{"compound": "YSF", "space_group": "No. 187", "method": "SevenNet-l3i5 (machine-learned potential)", "V/N [Å³ per atom]": 16.9, "measured": "YSF (P63/mmc): volume = 19.88 Å³/atom (diffraction)"}
{"compound": "Ti₃MnAu₈", "space_group": "No. 71", "method": "DFT (r2SCAN)", "calculated band gap Eg [eV]": 0.00}
{"compound": "Mg₂Si₂P₃Sb", "space_group": "No. 5", "method": "MS1", "remark": "doubtful", "hole effective mass mh* harmonically averaged over directions [m_e]": 0.358}
{"compound": "Ti3CuAl2", "space_group": "Pm", "method": "HSE12+SOC", "calculated band gap Eg [eV]": 0.00}
{"compound": "PbZn₂HgSe₂Te₂", "space_group": "No. 8", "method": "hybrid DFT (HSE06)", "lowest q = 0 optical phonon frequency ν_opt (minus sign if imaginary) [1/cm]": 23.56}
{"compound": "Cd2Zn3S3Se2", "space_group": "R3m", "method": "DFT-LDA", "calculated band gap Eg [eV]": 0.47}
{"compound": "GaAl₃As₄", "space_group": "No. 164", "method": "MS-B86bl", "near-Fermi-level density of states (DOS, window half-width ≈ 0.2 eV) [states/eV per atom]": 0.287}
{"compound": "Ni3S", "space_group": "Cmcm", "system": "+4.5% biaxial strain in the (001) plane, other dimensions held", "method": "PET-OMat-S (machine-learned potential)", "lowest q = 0 optical phonon frequency ν_opt (minus sign if imaginary) [1/cm]": 75.31}
{"compound": "C40 NbSi2", "space_group": "P6422", "method": "DFT (r2SCAN)", "theoretical density [g/cm³]": 5.667, "⟨dNN⟩ [Å]": 2.576, "length of lattice vector a [Å]": 4.796, "lattice parameter c [Å]": 6.578, "⟨d⟩ from the Nb site to its 10 NNs [Å]": 2.707, "measured": "density = 5.66 g/cm³ (C40), a = 4.785, c = 6.576 Å (CrSi2 type (C40), X-ray diffraction)"}
{"compound": "NaCuC₂", "space_group": "No. 123", "system": "uniaxial strain ε = -1% along [100]", "method": "DFT (r2SCAN)", "remark": "without LO-TO splitting", "highest Γ-point phonon frequency [1/cm]": 2001}
{"compound": "BiSb₃Se₆", "space_group": "No. 6", "method": "SCAN+rVV10", "V/N [Å³ per atom]": 27.7}
{"compound": "Sc₃Ag₂Zn", "space_group": "No. 123", "method": "DFT-LDA", "E_form [eV per atom]": -0.34}
{"compound": "CaPb₄Se₂S₃", "space_group": "No. 12", "method": "hybrid DFT (HSE06)", "remark": "doubtful: it includes the strain energy of another functional's geometry", "energy relative to the composition-weighted average of CaPb₄S₅ and CaPb₄Se₅ in their I4/m forms [meV/atom]": 7.046}
{"compound": "Be2Ta", "space_group": "P6/mmm", "method": "HISS", "V/N [Å³ per atom]": 11.2}
{"compound": "Sc₂AlHg", "space_group": "No. 225", "method": "PET-OMat-S (machine-learned potential)", "incompressibility [GPa]": 75}
{"compound": "LaIrGe3", "space_group": "I4mm", "method": "hybrid DFT (HSE06)", "remark": "without LO-TO splitting", "highest Γ-point phonon frequency [1/cm]": 259}
{"compound": "Li2AgPS4", "space_group": "I-42m", "method": "DFT (PBEsol)", "θD from the mean sound velocity [K]": 271.9}
{"compound": "Sn4Se3S3", "space_group": "P2/m", "method": "rVV10", "near-Fermi-level density of states (DOS, window half-width ≈ 0.4 eV) [states/eV per atom]": 0.466, "maximum zone-centre vibrational frequency of the computational cell [1/cm]": 237.9, "energy relative to the composition-weighted average of Sn₂Se₃ and Sn₂S₃ in their R3̄m forms [meV/atom]": 6.723}
{"compound": "W₅Ta₄", "space_group": "No. 12", "method": "MACE-MPA-0 (machine-learned potential)", "lowest q = 0 optical phonon frequency ν_opt (minus sign if imaginary) [1/cm]": 82.90}
{"compound": "IrPt₂Al₂", "space_group": "No. 164", "method": "vdW-DF3-opt1", "V/N [Å³ per atom]": 15.2}
{"compound": "CsKPbF₆", "space_group": "No. 156", "system": "(0001) plane strained biaxially by -3%, remaining dimensions unchanged", "method": "OFR2", "energy difference ΔE with respect to the unstrained lattice [meV/atom]": 8.759, "mean in-plane stress σ∥ (positive = tensile) [GPa]": -2.516}
{"compound": "MoSiGe", "space_group": "No. 153", "method": "MACE-MPA-0 (machine-learned potential)", "E_form [eV per atom]": -0.27}
{"compound": "Ba₂LaRuO₆", "space_group": "No. 2", "system": "biaxially strained by +1% in the (100) plane", "method": "PBEsol+SOC", "remark": "not the ground state", "net spin moment [μB per atom]": 0.30}
{"compound": "CdZnSSe", "space_group": "No. 186", "system": "constrained to the MgZnSSe lattice", "method": "M05-2X", "calculated minimum direct band gap [eV]": 4.800, "measured": "Cd0.5Zn0.5S0.5Se0.5 (wurtzite, P63mc): band gap = 2.43 eV (film, 300 K, optical transmission)"}